Within r2SCAN+rVV10, Sr₂CuSn₆ in Amm2, No. 38 is found to have a volume of 28 Å³/atom.
Within r2SCAN, Cu₃Ir₃S₈ in R3̄m, No. 166 is found to have a volume of 17 Å³/atom.
Within HSE06, Cd₄ZnS₅ in I4̄, No. 82 is found to have a volume of 24 Å³/atom.
Within HSE06+D3, HgInPSe in R3m, No. 160 is found to have a volume of 26 Å³/atom.
Nb₄MoSn₂Si in I4/mcm, No. 140 was studied in r2SCAN, where its volume equals 18 Å³/atom.
Within r2SCAN, CrNbO4 in I41md is found to have a volume of 11 Å³/atom.
Within r2SCAN+rVV10, BiSb3O4Br4 in Amm2 is found to have a volume of 20 Å³/atom.
Within r2SCAN+rVV10, CuC₂O₂N₄H in P2₁2₁2₁, No. 19 is found to have a volume of 11 Å³/atom. As measured, CuC2O2N4H (P212121) has a volume of 12.08 Å³/atom (296 K, diffraction).